| Compound | Symmetry | Case | Theory | Remark | Result | experiment |
|---|---|---|---|---|---|---|
| NaKH2O2 | #6 | - | SevenNet-l3i5 (machine-learned potential) | - | cell volume per atom 15 Å³/atom | - |
| CrTe2 | - | sheet, -0.8% uniaxial strain along a shortest lattice vector | PBEsol | - | electronic density of states near the Fermi level (within about 0.2 eV) 0.623 states/eV per atom; spin polarisation near the Fermi level 70.27 %; maximum site-projected spin moment 2.459 Bohr magnetons; strain energy per atom 0.322 meV atom⁻¹; uniaxial membrane stress (negative in compression) -0.249 N/m | - |
| CoPd | #166 | - | PBEsol | - | electronic density of states near the Fermi level (within about 0.2 eV) 1.097 states/eV per atom; mean Fermi velocity ⟨vF⟩ 3.546 10⁵ m/s; spin polarisation near the Fermi level -74.00 %; maximum site-projected spin moment 1.882 Bohr magnetons | CoPd (phase not stated): ordered moment 2 μB (for Co, neutron diffraction) |
| δ-WC | - | - | r²SCAN | - | cell volume per atom 10 Å³/atom | volume 10.32 Å³/atom (diffraction) |
| CoNiSi4 | #123 | - | PBEsol | - | cell volume per atom 13 Å³/atom | - |
| wurtzite AlN | #186 | on the lattice of GaN | PBEsol | - | compression modulus 144 GPa | unstrained AlN (P63mc): bulk modulus 201 GPa (ceramic, hot pressed, 1% porosity) |
| GaSe | - | 2D form, +1.6% biaxial strain in its plane | PBEsol | without LO-TO splitting | top zone-centre optical mode 306 cm⁻¹ | - |
| GaB5N3P3 | #156 | - | LDA | - | formation energy per atom -0.5 eV/atom | - |
| GaInPSb | #160 | - | PBEsol | without LO-TO splitting | top zone-centre optical mode 330 cm⁻¹ | - |
| Zn6S5Se | #156 | - | PBEsol | - | formation energy per atom -0.8 eV/atom | - |
| ordered Cd0.5Zn0.5O | #156 | +0.75% biaxial strain in the (0001) plane | HSE06 | - | calculated Eg 1.5 eV | - |
| ordered SnS1.5Se0.5 | #11 | - | PET-OMAD-S+D3(BJ) (machine-learned potential) | - | formation energy per atom -0.5 eV/atom | - |
| Sn3Si7 | R3m | -3% biaxial strain in the (0001) plane | GFN1-xTB (tight binding) | - | strain energy per atom 15.76 meV atom⁻¹; average of the two in-plane principal stresses (tension taken as positive) -3.227 GPa | - |
| CeB3C3 | #160 | - | PBEsol | - | formation energy per atom -0.1 eV/atom | - |
| TaNbO5 | Pm | +1% biaxial strain in the (010) plane | PBE | - | cell volume per atom 14 Å³/atom | - |
| RuCu | #221 | on the lattice of RuAl | PET-OMat-S (machine-learned potential) | - | isotropic shear modulus μ (Hill approximation) 52.75 GPa; Young's modulus (Voigt–Reuss–Hill average) 142.5 GPa; elastic stiffness c11 171.5 GPa; elastic stiffness c12 153.0 GPa; elastic stiffness c44 134.7 GPa; isotropic Poisson ratio (VRH) 0.351 | - |
| Ag2AlInTe4 | #82 | +1.6% biaxial strain in the (001) plane | rSCAN | - | calculated Eg 1.0 eV | - |
| Ni7Al2Ge2 | #187 | -1.5% biaxial strain in the (0001) plane | PBE | - | electronic density of states near the Fermi level (within about 0.4 eV) 0.500 states/eV per atom | - |
| SbAlNP | P3m1 | - | PBEsol | - | min. optical phonon freq. at Γ (imag. as negative) 124.0 cm⁻¹ | - |
| B2 AlNi | Pm-3m | +1.5% biaxial strain in the (111) plane | EAM (force field) | - | strain energy per atom 5.503 meV atom⁻¹; average of the two in-plane principal stresses (tension taken as positive) 5.034 GPa | - |
| Cu6S2HCl | #5 | - | PBE | doubtful | hole eff. mass (directional harmonic avg.) 1.075 m_0 | - |
| Cd6S5Se | #156 | -0.8% biaxial strain in the (10-10) plane | MACE-MPA-0 (machine-learned potential) | - | cell volume per atom 27 Å³/atom | - |
| CrSBr | #59 | at 4 GPa | rev-vdW-DF2 | - | d_max from Cr to its first coordination shell 2.471 Å; change in cell volume -10.35 % | - |
| cubic KCdF3 | Pm-3m | - | PBE | without LO-TO splitting | top zone-centre optical mode 405 cm⁻¹ | - |